{"compound": "Co2PtNiSi4 (cobalt platinum nickel silicide)", "space_group": "Pm, monoclinic", "system": "ε_biax = -1% in the (010) plane", "method": "PET-OMat-S (machine-learned potential)", "strain energy [meV/atom]": 1.167, "average in-plane stress (tensile positive) [GPa]": -1.469}
{"compound": "Zn2InAl3O8 (zinc indium aluminum oxide)", "space_group": "Cm, monoclinic", "system": "ε_biax = -1.5% in the (010) plane", "method": "PBE", "remark": "doubtful", "hole effective mass (harmonic mean over directions) [m₀]": 1.983}
{"compound": "GeBi2Sb2Te7", "space_group": "P3m1, trigonal", "system": "ε_biax = +1.5% in the (0001) plane", "method": "HSE06@PBE", "remark": "doubtful: the step to a band edge, which was taken from another method's bands, may not hold here", "calculated smallest valence-to-conduction band gap at the same k-point [eV]": 0.368}
{"compound": "CdHgZn2S4 (cadmium mercury zinc sulfide)", "space_group": "Cm, monoclinic", "system": "ε_biax = -1.2% in the (010) plane", "method": "PBE", "hole effective mass (harmonic mean over directions) [m₀]": 0.315, "strain energy [meV/atom]": 2.212, "average in-plane stress (tensile positive) [GPa]": -1.149}
{"compound": "In2Ni3PBr", "space_group": "R3m, rhombohedral", "system": "ε_biax = +2% in the (0001) plane", "method": "PBEsol", "unit-cell edge length a [angstrom]": 5.468, "c-axis length [angstrom]": 13.59, "density [g/cm3]": 7.311, "mean nearest-neighbour (NN) spacing [angstrom]": 2.332, "shortest Br–neighbor distance in the first coordination shell [angstrom]": 2.349, "first-shell Br bond distance (max.) [angstrom]": 2.349}
{"compound": "Li3As (lithium arsenide)", "space_group": "P6/mmm, hexagonal", "method": "PBEsol", "remark": "doubtful", "lowest zone-center optical phonon frequency (negative if imaginary) [cm⁻¹]": 67.25}
{"compound": "β-Mo2ZrO8", "system": "ε_biax = -3% in the (010) plane", "experimental value": "unstrained Mo2ZrO8 (C2/c): volume = 13.00 Å³/atom (diffraction)", "method": "vdW-DF-cx", "average volume per atom [Å³/atom]": 13}
{"compound": "WTiSe4", "space_group": "P-6m2", "method": "rev-vdW-DF2", "remark": "doubtful", "electronic density of states near the Fermi level (within about 0.2 eV) [states/eV per atom]": 0.222}
{"compound": "Au2CuIn3Sn6 intermetallic", "space_group": "Cm, monoclinic", "method": "MACE-MPA-0 (machine-learned potential)", "bulk modulus [GPa]": 46}
{"compound": "ZnPbGeS4", "space_group": "R3m, rhombohedral", "method": "PBE+D3(BJ)", "unit-cell edge length a [angstrom]": 3.661, "c-axis length [angstrom]": 41.64, "density [g/cm3]": 4.880, "mean nearest-neighbour (NN) spacing [angstrom]": 2.458}
{"compound": "InBAsSb", "space_group": "Pmm2, orthorhombic", "method": "PBE", "electronic density of states near the Fermi level (within about 0.2 eV) [states/eV per atom]": 0.486, "average electron speed at the Fermi level [10⁵ m/s]": 6.621}
{"compound": "VSe2 (vanadium selenide)", "space_group": "P-3m1, trigonal", "method": "PBE+D3(BJ)", "remark": "not the ground state", "C12 [GPa]": 12.84, "C13 [GPa]": 16.85, "C33 [GPa]": 46.84, "C44 [GPa]": 24.31, "max. atomic spin moment ms [μB]": 0.485, "Poisson's ratio (Hill)": 0.168}
{"compound": "Ge3C", "space_group": "P-4m2, tetragonal", "system": "+2% axial strain in the [100] direction", "method": "PBE", "average volume per atom [Å³/atom]": 18}
{"compound": "rhombohedral Bi2Se3", "space_group": "R-3m", "experimental value": "volume = 28.38 Å³/atom (diffraction)", "method": "PET-OMAD-S+D3(BJ) (machine-learned potential)", "average volume per atom [Å³/atom]": 27}
{"compound": "BaNa4CS", "space_group": "P-6m2, hexagonal", "method": "PW91", "calculated band gap Eg [eV]": 0.0}
{"compound": "W2SnS3Se3", "system": "two-dimensional structure", "method": "PET-OMat-S (machine-learned potential)", "formation energy per atom [eV/atom]": -0.3}